Simulation summary

formula & symmetry & theory & result & measured \\
\hline
Mg18Zn17SnSe18S18 & P3m1, no. 156 & HSEsol & calculated band gap with SOC 1.63 eV; crystallographic density D_x 3.72 g/cm3; signed distance to the hull of all other phases (positive above) 60 meV per atom & - \\
zabuyelite (lithium carbonate) & - & DFT-r2SCAN & V/N 9.6 Å³ per atom & volume 9.74 Å³/atom (diffraction) \\
NaAlI4 & Pnma & r²SCAN+rVV10 & magnetization M 0.00 μB per atom & - \\
Y2IrGa3 & Pmc21 & r²SCAN+rVV10 & incompressibility 106 GPa & - \\
Hf6FeGa2 & P-62m, no. 189 & DFT-r2SCAN & V/N 19.2 Å³ per atom & - \\
SrPt2Zn4 & P42/mnm, no. 136 & DFT-r2SCAN & V/N 17.7 Å³ per atom & - \\
Ba2PtSn6 & Amm2, no. 38 & r²SCAN+rVV10 & magnetization M 0.00 μB per atom & - \\
MgCdSn2As4 & I-4, no. 82 & DFT-HSE06 & calculated energy gap 0.84 eV & - \\